Simulation summary

[DFT (r2SCAN)] N2 Ta3 [P6_3/mmc]: net magnetization = 0.00 μB per atom
[DFT (r2SCAN)] In7 Te1 [Fm-3m]: net magnetization = 0.00 μB per atom
[DFT (r2SCAN)] NbBO4 [I41/a]: net magnetization = 0.00 μB per atom
[DFT (r2SCAN)] Co4 Mn2 Si1 [R-3m] (remark: the magnetic order is undecided): net magnetization = 0.00 μB per atom
[DFT (r2SCAN)] Nb1 Si2 Zr1 [P4/mbm]: net magnetization = 0.00 μB per atom
[hybrid DFT (HSE06)] Al2 La2 Mn1 O9 Sr1 [I4/mmm]: net magnetization = 0.00 μB per atom
[DFT (r2SCAN)] Ag3 Ga1 O4 Pd1 [P4/nmm]: net magnetization = 0.00 μB per atom
[DFT (r2SCAN)] Co1 Ga2 Mn3 Ti2 [Pn-3m]: net magnetization = 0.83 μB per atom
[DFT (r2SCAN)] Al1 N3 Sc2 [P6_3/mmc]: net magnetization = 0.00 μB per atom
[DFT (r2SCAN)] Ge1 Sc3 [P2_1/m] (remark: the magnetic order is undecided): net magnetization = 0.24 μB per atom
[DFT (r2SCAN)] Ga1 Sn2 V9 [P-3c1]: net magnetization = 0.00 μB per atom
[r2SCAN+rVV10] Cr1 Ir2 O7 [P2_1/c] (remark: the magnetic order is undecided): net magnetization = 0.18 μB per atom
[DFT (r2SCAN)] MnPdGe2 [P21/m] (remark: the magnetic order is undecided): net magnetization = 0.72 μB per atom
[r2SCAN+rVV10] ZnPdGa2Te5 [P1]: net magnetization = 0.00 μB per atom
[DFT (r2SCAN)] Cr2 Si1 V2 [R-3m]: net magnetization = 0.00 μB per atom
[DFT (r2SCAN)] Ge3 Ta2 Zr1 [P1]: net magnetization = 0.00 μB per atom
[r2SCAN+rVV10] Ag1 Cu1 O4 P1 [P-1]: net magnetization = 0.00 μB per atom
[r2SCAN+U] Co1 Mn2 O5 [P-1]: net magnetization = 0.38 μB per atom
[DFT (r2SCAN)] Fe10 Mo2 Sm1 [Immm] (remark: 4f moments left out): net magnetization = 1.79 μB per atom [measured: Fe10 Mo2 Sm1 (alloy, I4/mmm): saturation moment per atom 1.045 μB (4.2 K, magnetization against field)]
[rev-vdW-DF2] Sb2 Si1 Te4 [R-3m]: net magnetization = 0.00 μB per atom
[rev-vdW-DF2] Mo2S3 (molybdenum sesquisulfide) [Fmm2]: net magnetization = 0.00 μB per atom
[r2SCAN+rVV10] Te4 W1 Zr1 [P312]: net magnetization = 0.00 μB per atom
[r2SCAN+rVV10] Be4 S4 Sn1 [Imm2]: net magnetization = 0.00 μB per atom
[DFT (r2SCAN)] Mn2 Ti1 [Cmcm]: net magnetization = 0.62 μB per atom